{"compound": "NbCs₃O₄", "space_group": "#44", "system": "+1.5% (001) biaxial strain", "method": "DFT-LDA", "computed minimum vertical band gap [eV]": 3.143}
{"compound": "CO₂", "space_group": "#60", "system": "P = 1 GPa", "method": "HISS", "computed minimum vertical band gap [eV]": 9.419}
{"compound": "TaF₃Br", "space_group": "#12", "method": "r2SCAN+D3(BJ)", "computed minimum vertical band gap [eV]": 2.151}
{"compound": "ZrHf₄S₁₀", "space_group": "#12", "system": "sheared by +1.5% between the [010] and [001] axes", "method": "TASK", "computed minimum vertical band gap [eV]": 1.798}
{"compound": "A-La₂O₃", "system": "sheared by +1.8% between the [112̄0] and [11̄00] axes", "method": "r2SCANh", "computed minimum vertical band gap [eV]": 5.220, "total energy per atom referenced to zero strain [meV atom⁻¹]": 0.678, "shear stress σs [GPa]": 0.793, "observed": "La2O3 (C-form, Ia-3): optical gap 5.6 eV (film, onset of strong absorption, UV absorption edge)"}
{"compound": "Y₂MgTe₄", "space_group": "#166", "method": "GW (G0W0@r2SCAN)", "computed minimum vertical band gap [eV]": 2.816}
{"compound": "Tl₂Li₂SiS₆", "space_group": "#9", "method": "DFT (PBEsol)", "computed minimum vertical band gap [eV]": 1.256}
{"compound": "MoW₂S₄Se₂", "space_group": "#187", "method": "hybrid DFT (HSE06)", "computed minimum vertical band gap [eV]": 1.686}
{"compound": "AlBiSiS", "space_group": "P3m1", "method": "DFT-LDA", "remark": "doubtful: the gap is so narrow that the bands may be crossed or inverted", "computed minimum vertical band gap [eV]": 0.118}
{"compound": "C₁₀H₈BrN₃O₂", "space_group": "#11", "system": "+2% biaxial (001) strain at constant perpendicular cell length", "method": "DFT (r2SCAN)", "computed minimum vertical band gap [eV]": 2.629}
{"compound": "CrNa₂O₄", "space_group": "#148", "system": "-0.5% (0001) biaxial strain", "method": "rVV10", "computed minimum vertical band gap [eV]": 2.907}
{"compound": "VTaCu₆Te₈", "space_group": "#115", "method": "hybrid DFT (HSE06)", "computed minimum vertical band gap [eV]": 1.556}
{"compound": "orthorhombic GeS", "space_group": "Pnma", "system": "+1.8% shear strain between [010] and [001]", "method": "hybrid DFT (HSE06)", "computed minimum vertical band gap [eV]": 1.724, "50th-percentile optical transition energy [eV]": 4.923, "observed": "unstrained GeS (Pnma): smallest direct gap 1.6 eV (single crystal, room-temperature absorption)"}
{"compound": "PbSr₂H₈", "space_group": "#12", "system": "same cell size and shape as Sr₂SnH₈", "method": "DFT (r2SCAN)", "computed minimum vertical band gap [eV]": 1.931}
{"compound": "Bi₂CuK₄Rb", "space_group": "#166", "method": "DFT (PBEsol)", "computed minimum vertical band gap [eV]": 0.581}
{"compound": "BaTeCl", "space_group": "C2/m", "method": "M11-L", "computed minimum vertical band gap [eV]": 2.026}
{"compound": "C₆H₁₂Se₂", "space_group": "#2", "system": "P = 1.5 GPa", "method": "M08-HX", "computed minimum vertical band gap [eV]": 5.241}
{"compound": "In₂K₂S₃Te", "space_group": "#5", "method": "rSCAN", "computed minimum vertical band gap [eV]": 2.297}
{"compound": "stannite-type CdCu₂SiTe₄", "system": "+2.4% (110) biaxial strain", "method": "MGGAC", "computed minimum vertical band gap [eV]": 1.110}
{"compound": "Ag₂BeSiTe₃S", "space_group": "#1", "method": "hybrid DFT (HSE06)", "computed minimum vertical band gap [eV]": 2.104, "50th-percentile optical transition energy [eV]": 5.377}
{"compound": "In₂CuAsSe₂", "space_group": "#119", "method": "hybrid DFT (HSE06)", "computed minimum vertical band gap [eV]": 0.542}
{"compound": "Sn₃CdPb₂S₆", "space_group": "#12", "method": "WC", "computed minimum vertical band gap [eV]": 0.385}
{"compound": "BiAs₇O₁₂", "space_group": "#1", "method": "DD-r2SCANH", "computed minimum vertical band gap [eV]": 4.304}
{"compound": "Mo3Si5Ge", "space_group": "C2", "method": "HSE12", "computed minimum vertical band gap [eV]": 1.270}